Computed values

At the r2SCAN meta-GGA level, potassium osmium oxide (KOs2O6) (P-1, triclinic) shows a least plasma energy over polarisations of 1.48 eV, a share of sunlight that a flat surface absorbs of 56 %, a plasmonic quality −ε1/ε2 at 633 nm of 0.17, a reflectance at 633 nm of 42 %, a transmittance of daylight through a film 10 nm thick of 66 % and a contrast of the reflectance between polarisations at 633 nm of 34 points.

According to r2SCAN meta-GGA, sodium palladium chloride (Na2PdCl4) (P4/m, tetragonal) has a formation energy of -1.46 eV/atom.

According to r2SCAN+D4, YAsS (C2/m) has a net magnetic moment of 0.00 μB/atom.

At the DFT (PBE) level, the Ti-Ni-Ga compound TiNi2Ga2 (I4/mmm, tetragonal) shows a formation energy of -0.33 eV/atom.

At the AMSET (r2SCAN's bands fitted to HSE06's, with spin-orbit coupling) level, GaPN2 (P21, monoclinic) shows a share of polar phonons in the pure crystal's scattering of holes at 300 K of 87 %.

According to r2SCAN meta-GGA, Nb2NCl2 (R-3m) has a spin polarisation of the current, negative for the minority spin of 0.0 %, a lowest plasma frequency of any direction of 0.74 eV, a highest plasma frequency of any direction of 4.16 eV, a resistivity times mean free path of 14.7 10⁻¹⁶ Ω m², a resistivity times mean free path, along the best axis of 10.0 10⁻¹⁶ Ω m² and a resistivity times mean free path, along the worst axis of 268.8 10⁻¹⁶ Ω m².

At the r2SCAN+rVV10 level, SiOS (Cmc21, orthorhombic) shows a density of 2.33 g/cm³, an energy above competing phases of 40 meV/atom and a cohesive energy of 5.44 eV/atom.

At the r2SCAN+rVV10, for the best-conducting or the mean polarisation level, lithium palladium chloride (Li2PdCl5) (C2/m, monoclinic) shows a photon energy at which transitions between bands give an ε2 of 1 for the best-conducting or the mean polarisation of 1.94 eV and an energy of the lowest plasmon for the best-conducting or the mean polarisation of 2.89 eV.

According to Boltzmann equation in PET-MAD, on a structure that the potential relaxed and DFT didn't, GaSbO3 (Pnma, orthorhombic) (temperature: 300) has a mean lattice thermal conductivity at 300 K by the Boltzmann equation in a learned potential of 3.11 W/(m K), a lattice thermal conductivity in its best direction at 300 K by the Boltzmann equation in a learned potential of 3.57 W/(m K), a lattice thermal conductivity in its worst direction at 300 K by the Boltzmann equation in a learned potential of 2.67 W/(m K), a ratio of the best direction's lattice thermal conductivity to the worst's at 300 K by the Boltzmann equation in a learned potential of 1.34, a mean lattice thermal conductivity with one isotope of each element at 300 K by the Boltzmann equation in a learned potential of 3.11 W/(m K) and a mean width of the phonons, as a share of their frequency, at 300 K by the Boltzmann equation in a learned potential of 4.7 %.

At the HSE06 hybrid DFT level, tetradymite-type Bi2TeSe2 shows a calculated least direct gap of 1.20 eV. In experiments on Bi2TeSe2 (alloy, R-3m), the band gap is 0.25 eV (ARPES at 10-80 K).

At the DFT (PBEsol) level, the Ra-Ag compound RaAg2 (P6/mmm, hexagonal) shows a logarithmic mean energy of the phonons that couple of 6.7 meV and a product of λ and the phonons' mean square energy of 14 meV².

According to the Bethe-Salpeter equation (on r2SCAN's bands), In2TeCl6 (Fm-3m) has a binding energy of the lowest singlet exciton by the Bethe-Salpeter equation of 0.357 eV, a height of the first bright exciton above the lowest singlet of 0.000 meV, a total oscillator strength of the first bright exciton of 1.25 per nm³ and a height of the lowest singlet exciton above the lowest triplet of 818.2 meV.

At the r2SCAN meta-GGA level, tungsten rhenium technetium boride (W2ReTcB2) (Cm, monoclinic) shows a volume of 11.8 Å³/atom.

According to DFT (PBEsol), the Ba-In-Sn compound BaInSn4 (P6/mmm, hexagonal) (wavelength: 800, thickness: 10) has a yellowness b* of 1, a chroma C* of 1, a share of sunlight that a flat surface absorbs of 26 %, a transmittance of daylight through a film 10 nm thick of 17 %, a width of the hyperbolic range of photon energy of 0.00 eV and a contrast of the reflectance between polarisations at 800 nm of 30 points.

According to PBEsol, Reuss's bound at 300 K, nickel cadmium nitride (Ni3CdN) (Pm-3m, cubic) has a Reuss bulk modulus at 300 K by PBEsol of 200 GPa.

According to HSE06 hybrid DFT, LiGaSi2O6 (C2/c) has an electronic permittivity of 2.84, a lowest optical vibration at Γ of 79 cm⁻¹ and a highest vibration at Γ, with the longitudinal shift of 1202 cm⁻¹.